IrPdSi<sub>2</sub> (Pmn2<sub>1</sub>) by RPBE → D(E) averaged from about 0.2 eV below to about 0.2 eV above E<sub>F</sub> 0.175 states/eV per atom
CrMo<sub>2</sub>O<sub>12</sub>W (P4) by PBEsol → ΔE<sub>f</sub> -1.91 eV/atom
SSeW (P3m1), substitutional P impurity at the S site (PS) (site 1 of 4), sublattice concentration 1/16 by PBE+D3(BJ) (remark: doubtful) → computed largest energy gap near the Fermi level 0.521 eV [expt.: SSeW (P3m1): optical gap = 1.89 eV (film, 1 layer, 4 K, reflectance contrast and photoluminescence)]
MnFe6Co (P4/mmm), Pd substituting for Co, 1 in 4 by r2SCAN (remark: doubtful: it includes the strain energy of another functional's geometry) → ΔE<sub>sub</sub> 0.37 eV
hexagonal titanium diboride by HSEsol → computed band-gap energy 0.00 eV [expt.: band gap = 0 eV (a metal, no gap)]
GaInSe<sub>2</sub> (R3m), 2D form, layer number N = 1 by PBE+D3 (remark: doubtful) → ionization potential (IP) 6.04 eV
AlInN<sub>6</sub>Sc<sub>4</sub> (Pmmn) by PBE → volume 11.4 Å³ per atom
manganese(II) telluride (P6<sub>3</sub>/mmc), (11-20) facet, film thickness 4.1 Å by PET-OMat-S (machine-learned potential) (remark: not the ground state) → surface energy γ 0.20 J/m^2
Pb<sub>4</sub>SSe<sub>2</sub>Te (Pmmm) by PBEsol → ΔE<sub>f</sub> -0.48 eV/atom
S<sub>4</sub>SeZn<sub>5</sub> (Imm2) by PBE → electron effective mass 0.15 mₑ
α-gallium(III) oxide (R-3c) by r2SCAN → ΔE<sub>f</sub> -2.07 eV/atom [expt.: Ga2O3 (β, monoclinic, C2/m): formation enthalpy = -1089.1 kJ/mol]
C<sub>2</sub>TaV (R-3m) by LDA → D(E) averaged from about 0.4 eV below to about 0.4 eV above E<sub>F</sub> 0.417 states/eV per atom
In2AsO5 (P-1) by LDA → volume 12.9 Å³ per atom
N<sub>2</sub>TiZr (Pmmn), (010) facet, film thickness 4.5 Å by PBE → surface energy γ 1.30 J/m^2
strontium nitride fluoride (R-3m) by PBE → cell length a 3.790 Å, lattice parameter c 18.71 Å, mass per unit volume 4.457 g/cm3, mean nearest-neighbour distance 2.637 Å, separation of the closest pair of atoms 2.583 Å
Cd5S2SeTe2 (Cm), As substituting for Te (site 2 of 2), 1 in 6 by PBEsol (remark: doubtful) → net μ<sub>spin</sub> per cell 0.412 μ_B, largest single-site spin moment (m<sub>max</sub>) 0.056 μ_B
SrCaSi (Pnma), neutral Ca interstitial, 24-atom cell, from the pure elements by PBEsol → formation enthalpy 2.50 eV
CuGaSeTe (Cc) by PET-OMAD-S (machine-learned potential) → arithmetic mean of the Voigt and Reuss shear moduli 24.50 GPa, polycrystalline Young's modulus (Hill) 64.55 GPa, Hill-averaged Poisson ratio 0.318, polycrystalline longitudinal sound velocity 3.954 km s⁻¹, transverse acoustic velocity v<sub>T</sub> in polycrystalline form 2.044 km s⁻¹, Debye characteristic temperature from elastic data 236.0 K
AlB<sub>3</sub>Cr (Cm) by PBE → computed band-gap energy 0.00 eV
CoNiPdPt (P4mm), (110) facet, film thickness 5.6 Å by PBEsol → D(E) averaged from about 0.2 eV below to about 0.2 eV above E<sub>F</sub> 1.488 states/eV per atom, spin polarization near the Fermi level -62.34 %, largest single-site spin moment (m<sub>max</sub>) 2.063 μ_B
AlIn<sub>3</sub>N<sub>8</sub>Sc<sub>2</sub>Y<sub>2</sub> (P2) by PET-OMAD-S (machine-learned potential) → ΔE<sub>f</sub> -1.00 eV/atom
lithium gallium sulfide (P-3m1) by PBEsol → cell length a 3.515 Å, lattice parameter c 6.024 Å
cobalt monoboride (Pnma), (001) facet, film thickness 3.9 Å by PBEsol → surface energy γ 3.49 J/m^2
diaspore (HAlO2) (Pnma), (010) surface, 7.1 Å film by TPSS → ionization potential (IP) 6.50 eV
C<sub>4</sub>HfNb<sub>3</sub> (R-3m), substitutional Zr impurity at the Hf site (ZrHf), sublattice concentration 1/4 by PBE → ΔE<sub>sub</sub> 0.19 eV
In<sub>2</sub>PSb (R3m), substitutional Sn impurity at the Sb site (SnSb), sublattice concentration 1/7 by PBEsol → cell length a 4.352 Å, lattice parameter c 21.79 Å, mean dopant–neighbour distance over the 4 closest atoms 2.739 Å, per-atom volume change ΔV/V<sub>0</sub> -0.211 %
Pt<sub>3</sub>S<sub>2</sub>Se<sub>4</sub> (C2/m) by PBE (remark: doubtful: it includes the strain energy of another functional's geometry) → ΔE<sub>f</sub> -0.35 eV/atom
CdHgZnS3 (P3m1), neutral S vacancy (next to 3 Cd and 1 Hg), under +2% of biaxial strain in the (0001) plane (on the ordered crystal's own axes), 24-atom cell, from the pure elements by WC (remark: doubtful: it includes the strain energy of another functional's geometry) → formation enthalpy 2.36 eV
rutile hafnia (P4<sub>2</sub>/mnm), substitutional C impurity at the O site (CO), sublattice concentration 1/16 by PBE → net μ<sub>spin</sub> per cell 2 μ_B, largest single-site spin moment (m<sub>max</sub>) 0.713 μ_B
InGaSeTe (P-6m2), I substituting for Te, 1 in 8 by PBE+D3(BJ) → cell length a 4.051 Å, lattice parameter c 16.63 Å, mean dopant–neighbour distance over the 3 closest atoms 2.968 Å, per-atom volume change ΔV/V<sub>0</sub> 0.606 %
hexagonal close-packed lutetium, (11-20) facet, film thickness 5.3 Å by PBEsol → D(E) averaged from about 0.2 eV below to about 0.2 eV above E<sub>F</sub> 1.913 states/eV per atom
orthorhombic tridymite (SiO2) (C2221), (110) surface, 4.4 Å film by HSE06@PBE → electron affinity 2.49 eV [expt.: SiO2 (amorphous): electron affinity = 0.9 eV (300 K, approximate)]